Formula & Space group & Case & Theory & Remark & Result & experimental value \\
\hline
CuAu-ordered Al$_{0.5}$Ga$_{0.5}$N & #115 & - & GW (G0W0@PBE) & - & calculated lowest direct bandgap 4.068 eV & - \\
Ca1 H2 & #136 & at 16 GPa & PBE+D3(BJ) & - & average volume per atom 11 Å³/atom & Ca1 H2 (Pnma) at ambient pressure: volume 11.98 Å³/atom (diffraction) \\
O6 Sn1 Sr2 Ti1 & #225 & - & GGA-PBEsol & - & ΔH$_f$ -2.8 eV atom⁻¹ & - \\
ordered Hf$_{0.25}$Zr$_{0.375}$Ti$_{0.375}$N & #10 & -4.5% biaxial strain in the (001) plane & GGA-PBE & - & calculated E$_g$ 0.0 eV & - \\
Hf2 Mo2 N3 & #160 & - & PET-OMat-S (machine-learned potential) & - & ΔH$_f$ -0.6 eV atom⁻¹ & - \\
Ga3 O6 Sc1 & #146 & R3 order with 39% unlike pairs & MACE-MPA-0+D3(BJ) (machine-learned potential) & - & average volume per atom 10 Å³/atom & - \\
Ni1 O3 Ti1 & #161 & - & rigid-ion Morse (force field) & - & average volume per atom 10 Å³/atom & Ni1 O3 Ti1 (R-3): volume 10.11 Å³/atom (diffraction) \\
Bi1 Hf2 K1 O6 & #38 & at 15 GPa & HSE06@PBE & - & calculated lowest direct bandgap 5.673 eV & - \\
B2 O7 Sc2 Sr1 & #155 & on the lattice of BaSc2B2O7 & r2SCAN+rVV10 & doubtful & direction-averaged hole mass m$_h$ (harmonic mean) 5.552 m_0 & - \\
S1 Se1 Sn1 & #156 & - & PBE+D3(BJ) & - & calculated lowest direct bandgap 0.877 eV & - \\
Nb1 O8 Ti3 & #10 & - & PET-OMat-S (machine-learned potential) & - & average volume per atom 11 Å³/atom & - \\
ordered Ta$_{0.4}$Nb$_{0.6}$N & #12 & at 4 GPa & r²SCAN & - & average volume per atom 11 Å³/atom & - \\
alpha-KHF$_2$ & - & +0.75% uniaxial strain along [110] & HSE06+D3(BJ) & - & calculated E$_g$ 9.4 eV & - \\
C1 Nb1 & #194 & on the lattice of NbN & PET-OMAD-S (machine-learned potential) & - & lowest q = 0 optical phonon frequency ν$_{opt}$ (minus sign if imaginary) 157.1 cm⁻¹ & - \\
cubic AlN & #216 & - & GGA-PBE & - & lattice parameter a 4.401 Å; density 3.194 g cm⁻³; mean nearest-neighbour (NN) spacing 1.906 Å; minimum distance from Al to its nearest neighbors 1.906 Å; distance from aluminum to the furthest atom in its first coordination sphere 1.906 Å & a = 4.37 Å (zincblende); AlN (P63mc): density 3.28 g/cm³ (substrate ceramic) \\
As1 Sb1 Se1 Te2 & #8 & - & r2SCAN+rVV10 & - & calculated E$_g$ 0.2 eV & - \\
CuAu-ordered In$_{0.5}$Ga$_{0.5}$P & #115 & - & PBE+D3 & - & average volume per atom 23 Å³/atom & - \\
InAlPAs & P3m1 & on the lattice of InGaPAs & HSEsol & - & calculated E$_g$ 1.3 eV & - \\
Cd4Hg2STe5 & P3m1 & +2% uniaxial strain along [0001] & Stillinger-Weber (force field) & - & ΔE vs. the undeformed cell 2.384 meV per atom; uniaxial tensile stress (negative in compression) 1.184 GPa & - \\
ordered Sn$_{0.5}$Ge$_{0.5}$Si$_2$N$_4$ & #6 & +0.8% biaxial strain in the (001) plane & GGA-PBE & - & average volume per atom 12 Å³/atom & - \\
sphalerite-type CdTe & - & - & PBE+D3 & - & average volume per atom 35 Å³/atom & volume 34.01 Å³/atom (diffraction) \\
N3 Sc2 Y1 & #12 & - & PET-OMat-S (machine-learned potential) & - & ΔH$_f$ -1.9 eV atom⁻¹ & - \\
Ag1 Fe1 La4 O8 & #65 & - & r²SCAN & - & net magnetic moment μ 0.0 μ_B/atom & - \\
B6 O1 & #166 & -4.5% uniaxial strain along [0001] & r²SCAN & - & mean transverse strain ε$_{trans}$ 0.348 % & - \\